DFT results

GaAlB2N4 (space group P3m1), at 2 GPa / PBE+D3(BJ) / mean density of states in a window of roughly ±0.2 eV centred on E_F 0.355 states/eV per atom
Cd7ZnS8 (space group P3m1) / DFT (PBEsol) / enthalpy of formation -0.63 eV/atom
double perovskite Ba2CaOsO6, +2.25% biaxial strain in the (111) plane, other dimensions held / DFT (PBEsol) (remark: doubtful) / minimum distance from Os to its nearest neighbors 1.939 Å / maximum distance from Os to its first-shell neighbors 1.939 Å
titanium orthosilicate (space group F-43m), +1.5% biaxial strain in the (001) plane, other dimensions held / DFT (PBE) / total energy per atom referenced to zero strain 6.180 meV per atom / mean in-plane normal stress in the tension-positive convention 3.313 GPa
Sc5BN6 (space group R32) / r2SCAN meta-GGA / effective mass of electrons 1.05 m_0
RuNi3Si4 (space group Pm), +1% biaxial strain in the (001) plane / DFT-LDA / mean density of states in a window of roughly ±0.2 eV centred on E_F 0.240 states/eV per atom
NbWO5 (space group Amm2) / DFT (PBEsol) / volume 13.5 Å^3/atom
CoTiAl2 (space group R3m) / PET-OMat-S (machine-learned potential) / incompressibility 105 GPa
GeSiCSn (space group P3m1), -1.6% uniaxial strain along [11-20] / DFT (PBE) / volume 18.8 Å^3/atom
W3TaSi5 (space group Cm) / TPSS / mean density of states in a window of roughly ±0.2 eV centred on E_F 0.376 states/eV per atom
PtBi4 (space group P4/nbm), +5.4% shear strain between [110] and [001] / PET-OMat-S (machine-learned potential) / total energy per atom referenced to zero strain 2.172 meV per atom / tangential stress 0.466 GPa
SrPbPBr (space group Pmm2) / AM05 / enthalpy of formation -0.76 eV/atom
alpha-quartz-type gallium arsenate, +0.8% biaxial strain in the (10-10) plane / PET-MAD-S 1.6 (machine-learned potential) / volume 13.9 Å^3/atom [lab value: unstrained GaAsO4 (P3121): volume 13.61 Å³/atom (173 K, diffraction)]
TiPtS3Se, isolated sheet / HSE03 (remark: doubtful) / ionisation energy 6.40 eV
YSc4InN6 (space group Cm), +2.4% shear strain between [010] and [001] / PET-OMat-S (machine-learned potential) / total energy per atom referenced to zero strain 2.769 meV per atom / tangential stress 2.983 GPa
lanthanum scandate (space group R-3c), at 2 GPa / r2SCAN meta-GGA / a 5.755 Å / lattice parameter c 13.80 Å / volumetric mass density 5.836 g cm⁻³ / average nearest-neighbor distance 2.141 Å [lab value: LaScO3 (perovskite, Pnma) at ambient pressure: density 5.786 g/cm³ (from unit-cell volume)]
CdZn3S3Se (space group P3m1), +4.5% biaxial strain in the (0001) plane / PBE0@PBE / computed E_g^dir 3.076 eV
Cs2SiCl2F4 (space group I4/mmm), +1% biaxial strain in the (110) plane, other dimensions held / r2SCAN meta-GGA / effective mass of electrons 0.51 m_0
iron trigallide (space group P42/mnm), +2% biaxial strain in the (001) plane, other dimensions held / DFT (PBE) (remark: doubtful) / effective mass of electrons 1.24 m_0
Ti2Ag (space group I4/mmm), at 1.5 GPa / r2SCAN meta-GGA / mean density of states in a window of roughly ±0.2 eV centred on E_F 0.617 states/eV per atom / mean Fermi velocity ⟨v_F⟩ 3.656 10⁵ m/s
ZrGeSiO6 (space group P2) / r2SCAN meta-GGA / minimum distance from O to its nearest neighbors 1.616 Å / maximum distance from O to its first-shell neighbors 1.951 Å
TaNbCN (space group P3m1) / r2SCAN meta-GGA / enthalpy of formation -0.69 eV/atom
Ruddlesden-Popper Sr2SnO4 (space group I4/mmm), +1.2% biaxial strain in the (100) plane / DFT (PBEsol) / lattice parameter c 12.71 Å / volumetric mass density 5.634 g cm⁻³ / average nearest-neighbor distance 2.155 Å / minimum distance from Sr to its nearest neighbors 2.416 Å / maximum distance from Sr to its first-shell neighbors 2.416 Å / (100) out-of-plane strain -0.622 % [lab value: unstrained Sr2SnO4 (K2MgF4 type, I4/mmm): a = 4.037, c = 12.53 Å]
WMo3O12 (space group Pm), +1.2% biaxial strain in the (001) plane / rVV10 / a 3.953 Å / b 3.776 Å / lattice parameter c 13.90 Å / volumetric mass density 5.310 g cm⁻³ / average nearest-neighbor distance 1.787 Å / minimum distance from Mo to its nearest neighbors 1.689 Å